Simulation summary

According to DFT-LDA, KLiTe [P4/nmm] (-1% biaxial strain in the (001) plane) has a computed band gap of 2.21 eV. According to DFT-LDA, Cd1 S2 Sn1 [R3m] (uniaxial [11̄00] strain of -0.75%) has an energy relative to the unstrained structure of 0.162 meV atom⁻¹ and a longitudinal stress in uniaxial tension (+) or compression (−) of -0.270 GPa. According to PET-OMat-S (machine-learned potential), As2 Os1 Pb1 [R3m] (external pressure of 4 GPa) has an atomic volume of 25.2 Å³ per atom. Experiment gives AlRu (Pm-3m) a volume of 13.39 Å³/atom (diffraction). At the LDA+SOC level, CsCl-type AlRu shows an atomic volume of 13.0 Å³ per atom. At the DFT (PBEsol) level, C3 Ta2 Ti1 [P3̄m1] (uniaxial [0001] strain of -2.4%) shows a density of states within about 0.2 eV of the Fermi energy of 0.310 states/eV per atom. At the DFT (PBEsol) level, Y6GaAlN8 [P3m1] (on the lattice of In6GaAlN8) shows an effective mass of electrons of 0.42 m_e. At the RPBE+D3 level, C1 Ge1 Si2 [R3m] shows an atomic volume of 15.4 Å³ per atom. According to r2SCAN+rVV10, Pd5 Se1 Zn1 [P4/mmm] (cell parameters taken from Pd₅CdSe) has a density of states within about 0.2 eV of the Fermi energy of 0.288 states/eV per atom. At the DFT (r2SCAN) level, Hf1 Ti2 [C2/m] (uniaxial [001] strain of +2.4%) shows an atomic volume of 19.2 Å³ per atom. At the WC level, K1 La1 O6 Zr2 [Amm2] shows an atomic volume of 14.0 Å³ per atom. At the HSE06@PBE level, Cl1 H1 [I4mm] (external pressure of 1 GPa) shows a computed band gap of 6.58 eV. At the DFT (PBE) level, B2 In1 P3 [P3m1] shows a density of states within about 0.2 eV of the Fermi energy of 0.226 states/eV per atom. According to r2SCAN+D4, Cd1 Cu2 O4 Zn1 [Pm] has a computed band gap of 0.00 eV. In the lab, unstrained Cr1 Ge3 La1 (P63/mmc) shows a volume of 19.20 Å³/atom (295 K, diffraction). According to DFT (PBE), Cr1 Ge3 La1 [P6₃/mmc] (+3% biaxial strain parallel to (112̄0)) has an atomic volume of 20.1 Å³ per atom. At the PBEsol+D3(BJ) level, Al7 Ga1 N8 [Cm] shows a computed band gap of 3.79 eV. At the DFT-LDA level, WMoS3O [P1] (remark: doubtful: it includes the strain energy of another functional's geometry) shows an energy difference ΔE with respect to the Amm2 ordered configuration of -69.65 meV atom⁻¹.